rev-vdW-DF2 predicts that Mo4S2Se5Te [P3m1, no. 156] has a formation energy of -0.69 eV per atom. r2SCAN gives Hg2Sn2STe3 [Pmmm, no. 47] a formation energy of -0.18 eV per atom. r2SCAN+D3(BJ) predicts that C6H9N3Te2 [P21, no. 4] has a formation energy of 0.02 eV per atom. SOGGA predicts that MgSn5Se6 (magnesium tin selenide) [C2/m, no. 12] has a formation energy of -0.55 eV per atom. HSE06 predicts that Ag4In3Sb (silver indium antimonide) [Cmmm, no. 65] (remark: doubtful: it includes the strain energy of another functional's geometry) has a formation energy of 0.12 eV per atom. vdW-DF2 predicts that Cr2Co2C [R-3m] has a formation energy of 0.11 eV per atom. rVV10 gives SiSTe [P2/m] a formation energy of -0.17 eV per atom. PBEsol gives Pt3Co3Al2 [Pmmm] a formation energy of -0.47 eV per atom. When RuGa2 (Fddd) is measured, the formation enthalpy is -123 kJ/mol (powder, high-temperature direct synthesis calorimetry). WC gives RuGa2 intermetallic [P4/mmm, no. 123] (remark: doubtful: it includes the strain energy of another functional's geometry) a formation energy of -0.21 eV per atom. r2SCAN gives TiNb3Ga4 intermetallic [Pmm2, no. 25] a formation energy of -0.44 eV per atom. RPA@r2SCAN predicts that Ni2Cu2InSn intermetallic [P-6m2, no. 187] has a formation energy of -0.11 eV per atom. PBEsol predicts that Mg5ZrTa3 intermetallic [C2/c, no. 15] has a formation energy of 0.15 eV per atom. BEEF-vdW predicts that HfTi4MoSi4 [P4/m] has a formation energy of -0.72 eV per atom. LDA predicts that Cr2FeGaN (chromium iron gallium nitride) [P4/mmm, no. 123] has a formation energy of -0.46 eV per atom. PBEsol predicts that Ag2HgGeTe2S2 [C2, no. 5] has a formation energy of -0.11 eV per atom. LDA gives RbPdF6 (rubidium palladium fluoride) [R-3m, no. 166] (remark: doubtful: it includes the strain energy of another functional's geometry) a formation energy of -1.79 eV per atom. r2SCAN gives Ta2Au3 [I4/mmm] a formation energy of -0.07 eV per atom. MACE-MPA-0 (machine-learned potential) gives Zr3TiO8 (zirconium titanium oxide) [Pmm2, no. 25] a formation energy of -3.36 eV per atom. BEEF-vdW gives Sc2MnNi2 intermetallic [Immm, no. 71] (remark: not the ground state) a formation energy of -0.35 eV per atom. r2SCAN gives V5PtC2 (vanadium platinum carbide) [Immm, no. 71] a formation energy of -0.53 eV per atom. r2SCAN predicts that Pb2SnZnSe4 [Pm] has a formation energy of -0.54 eV per atom. rev-vdW-DF2 gives Sc2Rh4CdAl intermetallic [P4/mmm, no. 123] a formation energy of -0.87 eV per atom. MACE-MPA-0 (machine-learned potential) predicts that MnOs6Al5 intermetallic [Cmmm, no. 65] has a formation energy of -0.36 eV per atom. HSE06 predicts that Hf4TaSe5Te5 [P3m1, no. 156] (remark: doubtful: it includes the strain energy of another functional's geometry) has a formation energy of -1.12 eV per atom.